| crystal | space group | system | method | remark | result | experiment |
|---|---|---|---|---|---|---|
| Pd6Cu2B | Fm-3m | using the Pd6Ag2B cell parameters | MACE-MPA-0 (machine-learned potential) | - | incompressibility 96 GPa | - |
| CO2-III | Cmce | - | r2SCAN+rVV10 | doubtful: it includes the strain energy of another functional's geometry | ΔHf -1.35 eV/atom | - |
| Y2ScIrAl3Sn2 | Amm2 | - | MS-PBEl | - | density of states N(E) averaged over approximately EF ± 0.2 eV 0.272 states/eV per atom | - |
| C10H6Tl2F4N4 | C2/m | at p = 1 GPa | PBEsol+D3(BJ) | doubtful | directionally averaged hole effective mass (harmonic mean) 2.247 m_e | - |
| NbNi2Si2 | I4/mmm | - | DFT (LDA) | - | density of states N(E) averaged over approximately EF ± 0.2 eV 0.562 states/eV per atom | - |
| SiC | P3m1 | under uniaxial strain of -1% in the [1-100] direction | DFT-r2SCAN | - | volume per atom 10.3 Å³/atom | unstrained SiC (R3m): volume = 10.36 Å³/atom (diffraction) |
| BaSbH | P1 | +3% biaxial strain in the (010) plane, other dimensions held | DFT-PBEsol | doubtful | directionally averaged hole effective mass (harmonic mean) 0.579 m_e; E_strain 8.548 meV/atom | - |
| CaCoZn3 | Pm-3m | at p = 15 GPa | DFT-PBEsol | - | cell parameter a 4.317 Å; crystal density 6.091 g cm⁻³; average distance from each atom to its closest neighbor 2.337 Å; average distance from the Ca site to its 12 nearest neighbors 3.053 Å | - |
| CrPt2Cd | P4/mmm | +2.4% uniaxial strain along [110], other dimensions held | DFT-HSE06 | doubtful: the cells may be in different spin or electronic states, so their differences needn't come from the stated change | density of states N(E) averaged over approximately EF ± 0.4 eV 0.416 states/eV per atom; maximum spin magnetic moment on a single atom 3.454 μB | - |
| NaGaCl3Br | Cm | uniaxial [010] strain of -3.6%, laterally clamped | DFT (LDA) | - | theoretical energy band gap 3.54 eV | - |
| TaOsAgO6 | P312 | +2% biaxial (0001) strain at constant perpendicular cell length | DFT (LDA) | - | density of states N(E) averaged over approximately EF ± 0.2 eV 0.623 states/eV per atom; spin polarization near EF 4.94 %; maximum spin magnetic moment on a single atom 0.387 μB | - |
| Cd2Zn3S3Te2 | R3m | using the Mg2Zn3S3Te2 cell parameters | DFT-HSE06 | - | theoretical smallest valence-to-conduction band gap at the same k-point 1.369 eV | - |
| La3GeS2 | C2/c | - | DFT-HSE06 | doubtful: it includes the strain energy of another functional's geometry | ΔHf -1.95 eV/atom | - |
| ScTl3C3 | P63/mmc | - | DFT-HSE06 | - | density of states N(E) averaged over approximately EF ± 0.4 eV 0.052 states/eV per atom | - |
| InNi4 | Immm | AFM, alternating (110) planes | DFT-PBEsol | - | volume per atom 12.1 Å³/atom | - |
| Tb3Ga5O12 garnet | - | - | DFT-PBEsol | - | volume per atom 11.6 Å³/atom | - |